How well do first-principles methods describe NpSb (Fm-3m)?

Lattice constant a: experiment: 6.252 Å (NaCl type); 6.248 Å (rocksalt, arc-melted); 6.249 Å (NaCl type) | calculated: PBEsol 6.118 Å
Volume: experiment: 30.58 Å³/atom (diffraction) | calculated: PBEsol 28.62 Å³/atom; SevenNet-0 (machine-learned potential) 30.05 Å³/atom; PET-OMat-S (machine-learned potential) 30.61 Å³/atom; HSE06 30.16 Å³/atom; PBE 30.58 Å³/atom; MACE-MPA-0 (machine-learned potential) 30.25 Å³/atom; optB88-vdW 30.47 Å³/atom; HSE12s 30 Å³/atom; MS-PBEl 29.58 Å³/atom; r²SCAN 31.16 Å³/atom; r2SCAN+rVV10 31.42 Å³/atom